Simulation summary

Ca₁₂MgAg₆ in Im-3 by r2SCAN -> unscreened plasma energy of free electrons 2.93 eV, lowest plasmon 4.28 eV, width of clear window above plasmon 0.00 eV, plasmonic quality −ε1/ε2 at 633 nm 1.4, sunlight absorbed by an opaque piece 26 %, daylight through a 10 nm film 53 %
Sr₅Ca₃Mn₅Ti₃O₂₄ in P1 by HSE06 -> theoretical least direct gap 2.08 eV
LaPdTl in P-62m by r2SCAN -> volume 25 Å³ per atom [experiment: volume = 24.02 Å³/atom (diffraction)]
MgPd₂In in P4/mmm by r2SCAN -> volume 17 Å³ per atom
Li₄RhIn in P2₁/m by r2SCAN -> field gradient Vzz (Rh) -6.30 ×10²¹ V/m², field gradient's asymmetry (Rh) 0.09, field gradient Vzz (In) -25.8 ×10²¹ V/m², field gradient's asymmetry (In) 0.05, quadrupole coupling size (In) 481 MHz, highest NQR line (In) 80.2 MHz
C16H26NiO2S4 in P-1 by r2SCAN -> r2SCAN gap without the coupling 1.79 eV
szmikite (MnSO₄·H₂O) by r2SCAN+U -> largest spin moment within a sphere 4.25 μB, best other order less best altermagnet -1.7 meV per magnetic atom
LaPd₈In₂ in C2/m by r2SCAN -> quadrupole coupling size (In) 103 MHz, highest NQR line (In) 16.8 MHz
HfNiGa₂ in Cmcm by r2SCAN -> field gradient Vzz (Hf) -7.84 ×10²¹ V/m², field gradient's asymmetry (Hf) 0.08, quadrupole coupling size (Hf) 639 MHz, highest NQR line (Hf) 137 MHz, field gradient Vzz (Ni) 3.15 ×10²¹ V/m², field gradient's asymmetry (Ni) 0.58
RhIr in C2/m by r2SCAN -> resistivity times mean free path along worst axis 5.33 ×10⁻¹⁶ Ω m²
Ag₂ScInO₄ in P-3m1 by GW (G0W0 from r2SCAN) -> theoretical band gap 2.3 eV
SrTi2F11 in P-1 by HSE06 -> theoretical least direct gap 3.51 eV
Rb₃Ag₂HgF₉ in P-3m1 by r2SCAN -> states at the Fermi level per eV per atom of its element (Ag 4d) 0.35, states at the Fermi level per eV per atom of its element (Hg 5d) 0.057, states at the Fermi level per eV per atom of its element (F 2p) 0.064
Tb₄HfAl₁₅ in R-3m by r2SCAN -> reflectance (450 nm) 58 %, reflectance (550 nm) 57 %, reflectance (633 nm) 57 %, reflectance (650 nm) 58 %
Ca₃Pt₇Zn₂ in R-3m by r2SCAN -> elastic constant (C11) 235 GPa, elastic constant (C12) 104 GPa, elastic constant (C13) 94.3 GPa, elastic constant (C33) 250 GPa, elastic constant (C44) 46.5 GPa, elastic constant (C14) 9.9 GPa
EuFeP₂O₇ in P-1 by r2SCAN+U -> energy of formation -2.6 eV per atom
BaAg₂SnTe₃S in P1 by r2SCAN+rVV10 shifted to the HSE06 gap -> refractive index at long wavelengths 2.90, electronic permittivity 8.41, refractive index at 589 nm 3.33, birefringence at long wavelengths 0.266, birefringence at 589 nm 0.569, onset of direct absorption at 1 per μm 1.48 eV
Sc5Pd4Pt in P4/mmm by r2SCAN (remark: metallic, and in good metals electrons carry most of the heat) -> bulk over shear modulus 3.02, longitudinal sound speed 4.82 km/s, transverse sound speed 2.31 km/s, mean sound speed 2.60 km/s, Debye temperature 296 K, minimum lattice thermal conductivity 0.77 W/(m K)
Y2Pd3Sn5 in Cmc21 by r2SCAN -> energy of formation -0.7 eV per atom
Ba3SrPt2 in C2/m by r2SCAN+rVV10 -> shear modulus 7.1 GPa, Young's modulus 18.6 GPa, Poisson ratio 0.31, density 5.76 g/cm³, hydrostatic bulk modulus 15.2 GPa, universal anisotropy index 1.6
YCoNi in Imma by r2SCAN -> mean Bader charge (Y) 1.47 e, mean Bader charge (Co) -0.64 e, mean Bader charge (Ni) -0.82 e
Na₂Mg₂P₃O₉N in P2₁3 by r2SCAN shifted to the HSE06 gap -> onset of direct absorption at 10 per μm 8.72 eV, direct absorption at 589 nm 0.00 per μm, efficiency of an ideal solar cell 0.5 μm thick by direct absorption 0.0 %
Ca2PdAuN in P4/mmm by r2SCAN -> mean Bader charge (Ca) 1.42 e, mean Bader charge (Pd) -0.15 e, mean Bader charge (Au) -1.23 e, mean Bader charge (N) -1.47 e
YTi₄Co₅ in P4/mmm by r2SCAN -> absorption of a small sphere in water (400 to 700 nm) 8.8 μm²/μm³, absorption of a small sphere in water (700 to 1350 nm) 5.6 μm²/μm³